{"compound": "GeTi₃O₈", "space_group": "C2/m, #12", "system": "neutral vacant Ge site (VGe), 48-atom cell, from the pure elements", "method": "r2SCAN+D3(BJ)", "formation energy [eV]": 11.68}
{"compound": "V4GaS8", "space_group": "F-43m", "system": "(001) surface, 9.8 Å film", "method": "DFT (PBE)", "remark": "doubtful", "density of states within about 0.2 eV of the Fermi level [states/eV per atom]": 0.297, "spin polarisation near the Fermi level [%]": -60.33}
{"compound": "B20 NiSi", "space_group": "P213", "system": "(001) surface, 4.5 Å film", "method": "DFT (PBEsol)", "mean distance to the nearest neighbour [Å]": 2.272, "distance between the film's outermost nuclei [Å]": 2.829, "shortest distance between two atoms [Å]": 2.254}
{"compound": "(100)-oriented RhNiAs surface", "space_group": "P4/nmm, #129", "system": "7.1 Å film", "method": "DFT (PBEsol)", "density of states within about 0.2 eV of the Fermi level [states/eV per atom]": 0.599}
{"compound": "CdZnTe2", "space_group": "I-42d", "system": "(110) surface, 8.9 Å film", "method": "PBE+D2", "calculated smallest direct gap [eV]": 1.657}
{"compound": "Al₃P₂As", "space_group": "P3m1, #156", "system": "Ge atom occupying an As lattice site (GeAs), 1 in 4", "method": "DFT (PBE)", "remark": "doubtful: the moment doesn't fit the electron count, so bands are partly filled on this k-mesh", "net spin moment of the cell [μB]": 0.556, "largest spin moment on one atom [μB]": 0.093}
{"compound": "alpha-Ga2O3", "space_group": "R-3c", "system": "(0001) surface, 13.4 Å film", "method": "HSE06@PBE", "calculated band gap [eV]": 4.53, "expt.": "bulk Ga2O3 (α, corundum, R-3c): band gap 5.1 eV"}
{"compound": "ordered PbSe₀.₅Te₀.₅", "space_group": "P4mm, #99", "method": "HSE03", "calculated widest gap near the Fermi level [eV]": 0.689, "calculated gap between filled and empty levels [eV]": 0.689, "expt.": "PbSe0.5Te0.5 (alloy, Fm-3m): band gap 0.3 eV (300 K, optical gap)"}